* AcAsO4 in I41/a: r2SCAN, averaged at 300 K mean hole mass 5.94 mₑ
* trigonal AlBeLuC2 in P3m1, no. 156: r2SCAN+rVV10, averaged at 300 K mean hole mass 0.53 mₑ
* tetragonal CrSI in P4_2/mmc, no. 131: r2SCAN, averaged at 300 K mean hole mass 1.25 mₑ
* tetragonal thallium gallium diselenide in I4/mcm, no. 140: r2SCAN+rVV10, averaged at 300 K mean hole mass 0.581 mₑ
* orthorhombic Sn2SeS in Pmn2_1, no. 31: r2SCAN, averaged at 300 K mean hole mass 0.32 mₑ
* orthorhombic Bi2InLiCs2 in Ibam, no. 72: r2SCAN+rVV10, averaged at 300 K mean hole mass 0.51 mₑ
* tetragonal calcium hydride iodide in P4/nmm, no. 129: r2SCAN, averaged at 300 K mean hole mass 0.75 mₑ
* rhombohedral Sn2K2O3: r2SCAN, averaged at 300 K mean hole mass 0.25 mₑ
* orthorhombic Nb5KO13 in Pbcm, no. 57: r2SCAN, averaged at 300 K mean hole mass 3.10 mₑ
* rhombohedral Tl3SbS3 in R3m, no. 160: r2SCAN, averaged at 300 K mean hole mass 1.03 mₑ [experimental value: hole mass = 0.196 m_e (light holes, 10 K, from exciton line shapes in wavelength-modulated reflection)]
* rhombohedral Al2MgTe2S2 in R-3m, no. 166: r2SCAN, averaged at 300 K mean hole mass 1.07 mₑ
* monoclinic Bi2TlRbS4 in C2, no. 5: r2SCAN, averaged at 300 K mean hole mass 0.66 mₑ
* tetragonal Rb2SeCl4 in P4/mmm, no. 123: r2SCAN+rVV10, averaged at 300 K mean hole mass 2.73 mₑ
* rhombohedral ScSbSi2Te6 in R3, no. 146: r2SCAN, averaged at 300 K mean hole mass 0.66 mₑ
* cadmium silicon phosphide chalcopyrite: a calculation of effective masses (r2SCAN on HSE06's structure, without spin-orbit coupling) mean hole mass 0.46 mₑ, density-of-states mass of the electrons 0.38 mₑ, electron mass in the lightest direction 0.30 mₑ, electron mass in the heaviest direction 0.64 mₑ, electrons' distance to the next band at their edge 0.66 eV, density-of-states mass of the holes 0.45 mₑ [experimental value: hole mass = 0.7 m_e (chalcopyrite)]
* TlNbO3 in Pm-3m: r2SCAN, averaged at 300 K mean hole mass 0.51 mₑ